Computed values

crystal & symmetry & case & method & remark & highest Γ-point phonon frequency [cm⁻¹] & measured \\
\hline
AgCu₄Al₅ intermetallic & C2/m, No. 12 & - & PET-OMat-S (machine-learned potential) & without LO-TO splitting & 368 & - \\
LiNiAl₂ intermetallic & Fm3̄m, No. 225 & - & GGA-PBEsol & without LO-TO splitting & 488 & - \\
BaSrHfPbO₆ & F4̄3m, No. 216 & - & MACE-MPA-0 (machine-learned potential) & without LO-TO splitting & 748 & - \\
2H-CuAlO2 & P63/mmc & -3.6% biaxial strain in the (0001) plane & optB88-vdW & without LO-TO splitting & 875 & unstrained CuAlO2 (rhombohedral delafossite, R-3m): highest zone-centre phonon 767.2 cm⁻¹ (Raman spectroscopy) \\
CsCl-type RuSi & Pm-3m & -1.5% uniaxial strain along [001] & RPBE & without LO-TO splitting & 226 & - \\
ordered In₀.₅Al₀.₅N & Pmc2₁, No. 26 & (001) biaxial strain, ε = +1.6% & GGA-PBE & without LO-TO splitting & 680 & - \\
ordered Ga₀.₅Al₀.₅P₀.₂₅As₀.₇₅ & P4̄m2, No. 115 & +1% biaxial strain in (001), no Poisson relaxation & GGA-PBEsol & without LO-TO splitting & 408 & - \\
manganese chromium oxide MnCr₂O₄ & I4₁md, No. 109 & - & PET-OMat-S (machine-learned potential) & doubtful; without LO-TO splitting & 641 & - \\
lanthanum scandium aluminum oxide La₂ScAlO₆ & P4/mmm, No. 123 & external pressure of 7.5 GPa & PET-MAD-S 1.6 (machine-learned potential) & without LO-TO splitting & 783 & - \\
β-CuCl & - & (0001) biaxial strain, ε = -1% & GFN1-xTB (tight binding) & without LO-TO splitting & 258 & unstrained CuCl (F-43m): highest zone-centre phonon 166 cm⁻¹ (4.2 K, inelastic neutron scattering) \\
LaLuAl2O6 & I-42m & at 3 GPa & GGA-PBE & without LO-TO splitting & 752 & - \\
potassium lithium telluride KLiTe & P4/nmm, No. 129 & (001) biaxial strain, ε = -1% & GGA-PBEsol & without LO-TO splitting & 354 & - \\
ruthenium iridium vanadium oxide RuIr₂VO₈ & Cmm2, No. 35 & - & PET-OMat-S (machine-learned potential) & without LO-TO splitting & 701 & - \\
lutetium tantalum oxide LuTaO₄ & Pc, No. 7 & - & GGA-PBEsol & without LO-TO splitting & 814 & - \\
LiSbTe₂ & R3m, No. 160 & - & PET-OMat-S (machine-learned potential) & without LO-TO splitting & 245 & - \\
Ag₅AuSn₂ intermetallic & Pmm2, No. 25 & - & GGA-PBE & without LO-TO splitting & 143 & - \\
Ca2AlTaO6 & P4/mmm & - & GGA-PBE & without LO-TO splitting & 787 & - \\
HfNbGeO₆ & Imm2, No. 44 & - & MACE-MPA-0 (machine-learned potential) & without LO-TO splitting & 626 & - \\
ordered Sc₀.₂₅Al₀.₇₅N & P3m1, No. 156 & - & GGA-PBEsol & without LO-TO splitting & 795 & - \\
Cd3S2Te & P-3m1 & - & r²SCAN & without LO-TO splitting & 249 & - \\
Sb₂SSeTe & - & nanosheet, biaxial in-plane strain ε = +1.5% & PBE+D3(BJ) & without LO-TO splitting & 236 & - \\
ordered Ge₀.₇₅Si₀.₂₅ & P3m1, No. 156 & uniaxially strained by -1% along [0001] & GFN1-xTB (tight binding) & without LO-TO splitting & 325 & - \\
Mg5ZnSe6 & C2/m & - & GGA-PBEsol & without LO-TO splitting & 323 & - \\
ordered In₀.₅Al₀.₅P₀.₅As₀.₅ & R3m, No. 160 & in the InGaPAs lattice & GGA-PBEsol & without LO-TO splitting & 378 & - \\
h-BN & P6₃/mmc, No. 194 & - & rev-vdW-DF2 & without LO-TO splitting & 1346 & highest zone-centre phonon 1367 cm⁻¹ (hexagonal, AA' stacking, infrared spectroscopy) \\
rubidium copper magnesium fluoride RbCuMgF₄ & P4/mmm, No. 123 & - & GGA-PBEsol & without LO-TO splitting & 552 & - \\
cadmium mercury zinc telluride CdHg₂Zn₃Te₆ & Cm, No. 8 & - & SevenNet-l3i5+D3(BJ) (machine-learned potential) & without LO-TO splitting & 179 & - \\
PtCuAl intermetallic & Imma, No. 74 & - & PET-OMat-S (machine-learned potential) & without LO-TO splitting & 381 & - \\
NiAs-type SnCu & - & uniaxially strained by -3% along [0001] & GGA-PBEsol & without LO-TO splitting & 274 & - \\
1T-TiSe2 & P-3m1 & - & optB88-vdW & without LO-TO splitting & 276 & - \\
scandium bismuth iron oxide ScBi₂FeO₆ & R3, No. 146 & - & CHGNet 0.3.0 (machine-learned potential) & without LO-TO splitting & 599 & - \\
B2 CuPd & Pm3̄m, No. 221 & (001) biaxial strain, ε = -2% & AM05 & without LO-TO splitting & 241 & - \\